First-principles data

| Formula | Symmetry | Case | Method | Remark | Theoretical bandgap energy [eV] | expt. |
|---|---|---|---|---|---|---|
| lead tin titanium oxide (Pb2SnTiO6) | P4/mmm, No. 123 | - | GLLB-SC | - | 3.40 | - |
| cesium chromium platinum fluoride (Cs4CrPtF12) | R-3m, No. 166 | - | PW91 | - | 0.00 | - |
| Ga3P2As | I-4m2 | on the lattice of In3P2As | PBE0 | - | 0.90 | - |
| CaY2CrO6 | R-3 | - | r2SCAN | - | 0.00 | - |
| SiGe5N8 | Pm, No. 6 | - | r2SCAN | - | 3.01 | - |
| HfSnS2Se2 | Pm, No. 6 | biaxially strained by +2.4% in the (100) plane | vdW-DF | doubtful: so small a gap may close between the k-points | 0.05 | - |
| intermetallic RhCo3Pt | R3m, No. 160 | biaxially strained by +0.8% in the (0001) plane | PBEsol | - | 0.00 | - |
| As4S3Se3 | Cm, No. 8 | -2.25% (100) biaxial strain, out-of-plane dimension fixed | PBE+D3(BJ) | - | 0.52 | unstrained As4S3Se3 (amorphous): optical gap 2.0 eV |
| In5ScN6 | Pmm2 | - | LDA | - | 0.20 | - |
| copper indium gallium oxide (Cu2InGaO4) | P2/m, No. 10 | - | GW (G0W0 from PBE) | - | 1.71 | - |
| Zr2GeSiO8 | I-4, No. 82 | - | WC | - | 3.90 | - |
| pyrite-type NiS2 | Pa-3 | - | PBEsol | - | 0.00 | band gap 0.3 eV (vaesite, 300 K, approximate value) |
| V3Te2Se | P-6m2, No. 187 | - | PBE | - | 0.00 | - |
| zinc-blende GaN | - | - | GW (G0W0 from LDA) | - | 2.75 | band gap 3.28 eV |
| TiSi3O8 | P3m1 | - | LDA | - | 4.16 | - |
| intermetallic ZrNiAl | P-62m, No. 189 | - | WC | - | 0.00 | - |
| cubic perovskite PbTiO3 | - | - | GW (G0W0 from PBE) | - | 3.06 | - |
| cobalt bromide (CoBr2) | - | 2D form, biaxial in-plane strain ε = +3% | MS2 | - | 1.64 | - |
| HfZrS2Se2 | P-3m1, No. 164 | uniaxial strain ε = +2% along [1-100] | PBE+D3(BJ) | doubtful: the gap is so narrow that the bands may be crossed or inverted | 0.11 | - |
| Cu8SbAs3 | Amm2, No. 38 | +1% (010) biaxial strain, out-of-plane dimension fixed | r2SCAN | - | 0.00 | - |
| gallium aluminum phosphide (Ga5AlP6) | Cm, No. 8 | +2% (001) biaxial strain, out-of-plane dimension fixed | PBE0@PBE | - | 2.83 | - |
| BaSnSbCl | Amm2, No. 38 | same cell size and shape as PbSnSbCl | PBEsol | - | 0.00 | - |
| gallium aluminum antimonide (GaAlSb2) | P3m1, No. 156 | uniaxial strain ε = +0.75% along [11-20] | revTPSS | - | 0.37 | - |
| barium aluminum tantalum oxide (Ba2AlTaO6) | Fm-3m, No. 225 | - | GW (G0W0 from PBE) | - | 5.14 | - |
| yttrium scandium nitride (YSc2N3) | P-3m1, No. 164 | uniaxial strain ε = -1% along [0001] | WC | - | 0.00 | - |
| α-Si3N4 | - | biaxially strained by -3% in the (0001) plane | HSE06@PBE | - | 6.64 | unstrained Si3N4 (P31c): optical gap 5.6 eV (powder, diffuse reflectance edge) |
| tin germanide (SnGe) | I-4m2, No. 119 | 6 GPa | LDA | - | 0.00 | - |
| indium gallium aluminum nitride (In2GaAlN4) | Pm, No. 6 | - | GW (G0W0 from PBE) | - | 1.36 | - |
| ilmenite NaSbO3 | R-3, No. 148 | - | HSE06 | - | 4.50 | band gap 3.6 eV (ilmenite) |
| Cd2SeSO8 | Amm2, No. 38 | biaxially strained by +0.8% in the (001) plane | PBE+D3(BJ) | - | 2.08 | - |
| rutile-type ZrO2 | P42/mnm | - | PBE0 | - | 6.00 | ZrO2 (phase not stated): band gap 5.8 eV (gate oxide) |
| rutile SnO2 | - | biaxially strained by +1.2% in the (110) plane | GW (G0W0 from PBE) | - | 1.98 | unstrained SnO2 (P42/mnm): band gap 3.6 eV (bulk) |